Computed values

SevenNet-0+D3(BJ) (machine-learned potential) predicts that O$_4$SiSn (space group C222$_1$) has a volume of 15.6 Å³/atom.

hybrid DFT (HSE06) gives trirutile-type magnesium tantalate (uniaxial strain ε = +0.8% along [110]) a volume of 11.4 Å³/atom. In experiments on unstrained MgTa2O6 (P42/mnm), the volume is 11.38 Å³/atom (diffraction).

hybrid DFT (HSE06) gives NbNiTa (space group Cmmm) a volume of 15.3 Å³/atom.

DFT (r2SCAN) gives AuNNb$_3$ (space group Pm$\bar{3}$m) a volume of 15.3 Å³/atom.

DFT-PBEsol gives w-boron arsenide (uniaxial strain ε = -1.5% along [0001]) a volume of 13.5 Å³/atom. Experimentally, unstrained BAs (F-43m) has a volume of 13.63 Å³/atom (diffraction).

hybrid DFT (HSE06) predicts that Hg$_2$Mg$_2$S$_3$Se (space group R3m) has a volume of 25.1 Å³/atom.

EAM (force field) gives Ag$_7$Al (space group Fm$\bar{3}$m) a volume of 17.0 Å³/atom.

DFT (r2SCAN) gives C$_2$CoSc (space group Amm2) a volume of 10.5 Å³/atom.

PET-OMat-S (machine-learned potential) predicts that CsS$_2$Y (space group P6$_3$/mmc) has a volume of 29.3 Å³/atom.

hybrid DFT (HSE06) gives Ba$_2$LaO$_6$Ta (space group R$\bar{3}$) a volume of 16.1 Å³/atom.

vdW-DF3-opt2 predicts that Ta2Ag (space group P4/nmm) has a volume of 17.5 Å³/atom.

DFT-PBEsol gives Ag$_2$CdGeTe$_4$ (space group I$\bar{4}$2m) a volume of 31.2 Å³/atom.

DFT-PBEsol gives InPdPtSc (space group F$\bar{4}$3m) a volume of 17.1 Å³/atom.

DFT-PBEsol gives Na2SrPbI6 (space group R3) a volume of 40.6 Å³/atom.

DFT-PBEsol predicts that Cs3ReO4 (space group I-42m) has a volume of 23.4 Å³/atom.

DFT-PBEsol gives Ti4GaSn (space group C2/m) a volume of 16.8 Å³/atom.

DFT (r2SCAN) predicts that iridium disulfide (space group P4$_2$/mnm) has a volume of 17.6 Å³/atom. When IrS2 (Pnma) is measured, the volume is 16.54 Å³/atom (diffraction).

r²SCAN+SOC predicts that AuCHf$_2$ (space group R3m) has a volume of 16.3 Å³/atom.

DFT (LDA) gives YTlSe2 (space group P63/mmc) a volume of 26.6 Å³/atom.

DFT-PBEsol gives α-boron (space group R$\bar{3}$m) (uniaxial strain ε = -1.5% along [11$\bar{2}$0]) a volume of 7.1 Å³/atom. When unstrained B (R-3m) is measured, the volume is 7.32 Å³/atom (diffraction).

PET-OMat-S+D3(BJ) (machine-learned potential) gives GaIn$_2$N$_3$ (space group P$\bar{3}$m1) a volume of 11.7 Å³/atom.

hybrid DFT (HSE06) gives Br$_8$CaSr$_3$ (space group I4/mmm) a volume of 33.1 Å³/atom.

PET-OMAD-S (machine-learned potential) gives BaGa$_3$Sr$_2$ (space group P$\bar{1}$) a volume of 34.9 Å³/atom.

AM05 predicts that B$_3$P$_2$Sb (space group Imm2) has a volume of 13.6 Å³/atom.

DFT-PBEsol predicts that Mo$_3$Nb$_2$Ta (space group Amm2) has a volume of 16.3 Å³/atom.

DFT (LDA) predicts that GaTa (space group Cmcm) has a volume of 15.7 Å³/atom.

DFT (r2SCAN) gives ZnGeO3 (space group Amm2) (+1.6% uniaxial strain along [010]) a volume of 14.3 Å³/atom.

GAM predicts that AgAuIn$_2$S$_4$ (space group I$\bar{4}$) has a volume of 26.1 Å³/atom.

rVV10 predicts that copper aluminum ditelluride (space group Pm) has a volume of 27.0 Å³/atom.

DFT-PBEsol gives gallium (space group P$\bar{1}$) a volume of 17.9 Å³/atom. When Ga (Cmcm) is measured, the volume is 18.68 Å³/atom (257 K, diffraction).

DFT (r2SCAN) gives Sr4Pt (space group P2/m) a volume of 46.3 Å³/atom.

DFT (r2SCAN) predicts that Al$_2$O$_9$Sr$_3$Ti (space group P$\bar{3}$m1) (biaxially strained by -1% in the (0001) plane) has a volume of 11.1 Å³/atom.